[r²SCAN] PbSiF6 (space group R-3m): formation energy from the elements = -3.15 eV per atom
[PBE] W6Fe7 (space group R-3m): formation energy from the elements = -0.03 eV per atom
[PBE] La₂AuGe₃ (lanthanum gold germanide) (space group P6/mmm), nonmagnetic calculation: V/N = 24.0 Å³/atom
[r²SCAN+rVV10] PbFeBr₄ (lead iron bromide) (space group C2/m): V/N = 30.2 Å³/atom
[PBEsol] Sr₂MnMoO₆ (strontium manganese molybdenum oxide) (space group Fm3̄m): maximum local magnetic moment = 1.70 μ_B, saturation magnetic polarisation Js = 0.12 T, magnitude of the spin polarization at the Fermi level = 56 %, energy by which FM order is favored over the best competing order = 90 meV per magnetic atom; vs observed: Sr2MnMoO6 (P21/c): ordered moment 4.17 μB (for Mn, 1.8 K, neutron powder diffraction)
[r²SCAN] CaPtHg2 (space group Cmcm): V/N = 22.3 Å³/atom
[r²SCAN+U, with Eu²⁺ and U = 5 eV] intermetallic Eu₂Pd₄CuAu (space group P4/mmm): energy position of the first unoccupied 4f state from r²SCAN+U = 9.3 eV, highest filled 4f level in r2SCAN+U = -0.5 eV
[r²SCAN] strontium carbonate (SrCO₃) (space group P4₁2₁2): V/N = 12.9 Å³/atom; vs observed: SrCO3 (Pnma): volume 12.76 Å³/atom (diffraction)
[r²SCAN] CaMn₂P₂ (calcium manganese phosphide) (space group P3̄m1): magnetic moment per atom = 0.00 μB per atom
[r²SCAN] CaBeC (calcium beryllium carbide) (space group P6₃/mmc): G = 84 GPa, modulus of elasticity = 200 GPa
[r²SCAN] FeNiP₂ (iron nickel phosphide) (space group Pmc2₁): magnetic moment per atom = 0.00 μB per atom
[evGW0 from PBE] boron fluoride oxide (BOF) (space group Pca2₁): minimum direct band gap (evGW0) = 13.63 eV
[GW (G₀W₀@HSE06)] potassium vanadium trioxide (KVO₃) (space group Pbcm): calculated Eg = 5.89 eV; vs observed: band gap 3.1 eV (powder, 295 K, diffuse reflectance)
[optB86b-vdW] Tm(OH)3 (space group Cc): formation energy from the elements = -2.04 eV per atom
[r²SCAN] Ba2CuO2(CO3) (space group P-421m): ρ = 5.59 g cm⁻³, formation energy with respect to competing phases = 20 meV atom⁻¹, cohesive energy per atom = 5.48 eV per atom
[r²SCAN] anti-K2NiF4-type Ba₄Bi₂O: ρ = 6.21 g cm⁻³, formation energy with respect to competing phases = 6 meV atom⁻¹, cohesive energy per atom = 3.92 eV per atom
[DD-r²SCANH with spin-orbit coupling] LiPbOCl (space group C2/m): offset of the lowest direct gap above the band gap computed with DD-r²SCANH = 0.27 eV
[r²SCAN+rVV10] aurous chloride (AuCl) (space group Cmme): magnetic moment per atom = 0.00 μB per atom
[r²SCAN] GdPtGe (space group Pnma): exothermicity of the N₂ uptake reaction = 2.57 eV per molecule, N₂ mass uptake (step 1) = 1.6 %
[r²SCAN] BeNiF5 (space group P4/n): formation energy from the elements = -2.54 eV per atom
[HSE06] tungstia (WO₃) (space group P6mm): calculated Eg = 3.69 eV; vs observed: WO3 (P21/c): band gap 2.8 eV (approximate)
[r²SCAN] LiMnBi (space group P4/nmm): formation energy from the elements = -0.35 eV per atom
[r²SCAN] LiAuO₂ (lithium gold oxide) (space group C2/m): ρ = 8.69 g cm⁻³, cohesive energy per atom = 3.61 eV per atom
[HSE06] KLuBeF₆ (potassium lutetium beryllium fluoride) (space group P2₁/m): formation energy from the elements = -3.72 eV per atom